{"formula": "AgNbO3", "sg": "Pbcm, orthorhombic", "experimental value": "optical gap = 2.8 eV (roughly, at an unstated temperature, by optical absorption, on a polycrystal)", "xc": "DFT (PBE)", "calculated minimum direct band gap [eV]": 1.95}
{"formula": "ZrSe3", "sg": "P2_1/m, monoclinic", "case": "on the r2SCAN+rVV10 structure", "xc": "QSGW", "calculated minimum direct band gap [eV]": 1.76}
{"formula": "Si-I", "case": "on the r2SCAN structure", "experimental value": "smallest direct gap = 3.4 eV (300 K)", "xc": "G0W0 from HSE06", "calculated minimum direct band gap [eV]": 3.59}
{"formula": "rhombohedral perovskite CsGeCl3", "case": "on the r2SCAN+rVV10 structure", "xc": "mTASK", "calculated minimum direct band gap [eV]": 2.78}
{"formula": "SrMgF4", "sg": "P21", "case": "on the r2SCAN structure", "xc": "r2SCAN0", "calculated minimum direct band gap [eV]": 10.34}
{"formula": "K2Sn2S5", "sg": "C2/c, monoclinic", "xc": "revPBE+D3", "calculated minimum direct band gap [eV]": 1.79}
{"formula": "galenobismutite (PbBi2S4)", "xc": "HSE06, corrected for spin-orbit coupling", "remark": "it relaxed far from the starting structure", "calculated minimum direct band gap [eV]": 1.23}
{"formula": "CuCd(SeO3)2", "sg": "P2_1/c, monoclinic", "xc": "HSE06 hybrid DFT", "calculated minimum direct band gap [eV]": 4.00}
{"formula": "RbAuCl4", "sg": "C2/c, monoclinic", "case": "on the r2SCAN+rVV10 structure", "xc": "G0W0 from r2SCAN, plus r2SCAN's shift by spin-orbit coupling", "calculated minimum direct band gap [eV]": 4.32}
{"formula": "CsBi4Te6", "sg": "C2/m, monoclinic", "case": "on the r2SCAN+rVV10 structure", "experimental value": "band gap = 0.1 eV (powder, 295 K, infrared diffuse reflectance)", "xc": "TASK", "calculated minimum direct band gap [eV]": 0.90}
{"formula": "cubic VN", "xc": "r2SCAN0", "calculated minimum direct band gap [eV]": 2.69}
{"formula": "rock-salt SrTe", "sg": "Fm-3m, cubic", "case": "on the r2SCAN+rVV10 structure", "experimental value": "smallest direct gap = 3.6 eV (optical spectroscopy)", "xc": "r2SCANh", "calculated minimum direct band gap [eV]": 3.40}